Calculated properties

As measured, unstrained ZnS (sphalerite, F-43m) has a band gap of 3.6 eV (at Γ). We ran HSE06 hybrid DFT on zinc blende ZnS in F-43m, cubic ([001]–[110] shear strain: +1.5%) and found that its computed Eg (direct) is 3.421 eV.
We ran HSE06@PBE on Sr2ZnN2 in I4/mmm (+2% biaxial strain in the (001) plane, other dimensions held) and found that its computed Eg (direct) is 1.751 eV.
We ran r²SCAN0 on CuLa4LiO8 in Cmmm, orthorhombic and found that its computed Eg (direct) is 3.786 eV.
We ran HSE06@PBE on ordered Ga0.25Al0.75Sb0.5As0.5 in Pm, monoclinic ([010] axis strained uniaxially by +2%) and found that its computed Eg (direct) is 0.911 eV.
When ordered InP0.5As0.5 in P-4m2, tetragonal ([110]–[001] shear strain: +3.6%) is calculated with HSE06 hybrid DFT, the computed Eg (direct) is 0.816 eV.
In experiments on unstrained Si3N4 (cubic spinel, Fd-3m), the band gap is 4.8 eV (powder, soft X-ray absorption and emission spectroscopy). We ran GFN1-xTB (tight binding) on beta-Si3N4 in P63/m (+3.6% uniaxial strain along [11-20], other dimensions held) and found that its computed Eg (direct) is 4.776 eV.
We ran HSE06@PBE on Ge2CO6 in C2 (-0.8% biaxial strain in the (001) plane) and found that its computed Eg (direct) is 5.840 eV.
We ran HSE06 hybrid DFT on a 2D form of germanium monosulfide (GeS) and found that its computed Eg (direct) is 1.961 eV.
When ordered MgSn0.5Ge0.5O3 in R3, rhombohedral ([1-100] axis strained uniaxially by -1.6%) is calculated with vdW-DF-C09, the computed Eg (direct) is 3.289 eV.
When AlBN2 in Imm2, orthorhombic ([010] axis strained uniaxially by +1.6%) is calculated with PBE+D3(BJ), the computed Eg (direct) is 2.720 eV.
We ran AM05 on Ge6Si5Sn in Pmm2, orthorhombic and found that its computed Eg (direct) is 0.315 eV.
We ran DFT (PBE) on ordered Ta0.5Nb0.5SbO5 in Pm, monoclinic (biaxially strained by +0.75% in the (100) plane) and found that its computed Eg (direct) is 1.530 eV.
We ran DFT (PBEsol) on ordered In0.5GaAl0.5O3 in R3, rhombohedral ([0001] axis strained uniaxially by +1.5%) and found that its computed Eg (direct) is 2.688 eV.
We ran HSE06 hybrid DFT on Al2GaN4Y in P-42m, tetragonal and found that its computed Eg (direct) is 3.873 eV.
We ran HSE06@PBE on Li6F5Br in P2/m (at 4 GPa) and found that its computed Eg (direct) is 4.695 eV.
We ran HSE06 hybrid DFT on Pb3SSe2 in P-3m1 and found that its computed Eg (direct) is 0.897 eV.